Computed values

ordered Sc0.5Al0.5N (space group Pna2_1, No. 33) was studied in DFT-HSE06, where its calculated band-gap energy equals 4.30 eV. Within DFT-HSE06, Ag4P2S7 (space group C2/c) is found to have a calculated band-gap energy of 2.91 eV. Within DFT-HSE06, calcium metavanadate (space group C2/m, No. 12) is found to have a calculated band-gap energy of 4.10 eV. Within DFT-HSE06, Li2Mn(CO3)2 (space group Fdd2, No. 43) is found to have a calculated band-gap energy of 5.44 eV. Within DFT-HSE06, ScAsTe (space group P4/nmm, No. 129) is found to have a calculated band-gap energy of 0.00 eV. AgCuCdSiS4 (space group Pc, No. 7) was studied in an optimally tuned hybrid with spin-orbit coupling, where its calculated band-gap energy equals 2.69 eV. K2AgAs (space group Cmcm) was studied in DFT-HSE06, where its calculated band-gap energy equals 1.81 eV. half-Heusler LiMgSb was studied in DFT-HSE06, where its calculated band-gap energy equals 1.66 eV. Within DFT-r2SCAN, yttrium sesquicarbide (space group I-43d, No. 220) is found to have a calculated band-gap energy of 0.00 eV. In experiments on it, the band gap is 0 eV (a metal, no gap). Within DFT-r2SCAN, Sr3B6O11F2 (space group P2_1, No. 4) is found to have a calculated band-gap energy of 6.08 eV. Hf2FeSi2 (space group C2/m, No. 12) was studied in DFT-r2SCAN, where its calculated band-gap energy equals 0.00 eV. SrSi7P10 (space group P1, No. 1) was studied in evGW0, where its calculated band-gap energy equals 1.57 eV. Within DFT-HSE06, Ge6SiO8 (space group F-43m, No. 216) is found to have a calculated band-gap energy of 3.41 eV. Bi17ScIn6O36 (space group P1, No. 1) was studied in r2SCANh, where its calculated band-gap energy equals 3.26 eV. ScIn2S4 (space group C2/m) was studied in DFT-HSE06, where its calculated band-gap energy equals 2.46 eV. BaCu6Ge2S8 (space group Pbcm, No. 57) was studied in DFT-HSE06, where its calculated band-gap energy equals 2.20 eV. Within DFT-HSE06, alpha-osmium tetraphosphide (space group P2_1/c, No. 14) is found to have a calculated band-gap energy of 1.26 eV. In the lab, it shows a band gap of 0.4 eV (r, CdP4 type, powder, 300 to 500 K, thermal gap, twice the resistivity activation energy, resistivity vs temperature). La2Sn5 (space group Cmmm, No. 65) was studied in DFT-r2SCAN, where its calculated band-gap energy equals 0.00 eV. BiSbTe (space group P3m1, No. 156) was studied in DFT-HSE06, where its calculated band-gap energy equals 0.00 eV. Within DD-r2SCANH with spin-orbit coupling, LaBiO2I2 (space group P4mm) is found to have a calculated band-gap energy of 2.32 eV. alpha-aluminum arsenate was studied in DFT-HSE06, where its calculated band-gap energy equals 6.28 eV. Within DFT-HSE06, Ga2GeSe (space group I-42d, No. 122) is found to have a calculated band-gap energy of 1.27 eV. Within r2SCAN+rVV10, ordered CdSiAs1.5P0.5 (space group C2, No. 5) is found to have a calculated band-gap energy of 1.36 eV. trigonal GST-147 was studied in DFT-r2SCAN, where its calculated band-gap energy equals 0.51 eV. As measured, GeSb4Te7 (amorphous) has an optical gap of 0.5 eV (film, optical transmission). Within DFT-HSE06, BaYCl5 (space group C2/c, No. 15) is found to have a calculated band-gap energy of 5.40 eV. Na2SnTeO6 (space group P2_1/c, No. 14) was studied in DFT-r2SCAN, where its calculated band-gap energy equals 2.10 eV. manganese nitrate (space group Pa-3, No. 205) was studied in HSE06+D3, where its calculated band-gap energy equals 4.52 eV. DyZrPd6 (space group P4/mmm, No. 123) was studied in DFT-r2SCAN (remark: 4f levels left out), where its calculated band-gap energy equals 0.00 eV. Within HSEsol, Mg15HgTe8S8 (space group C2) is found to have a calculated band-gap energy of 2.90 eV. La2Te2S (space group Cmc2_1, No. 36) was studied in r2SCAN+rVV10, where its calculated band-gap energy equals 1.52 eV. Within DFT-r2SCAN, BaSrCo2O6 (space group P-6m2) is found to have a calculated band-gap energy of 0.00 eV. hcp scandium was studied in r2SCAN+rVV10, where its calculated band-gap energy equals 0.00 eV. When it is measured, the band gap is 0 eV (a metal, no gap).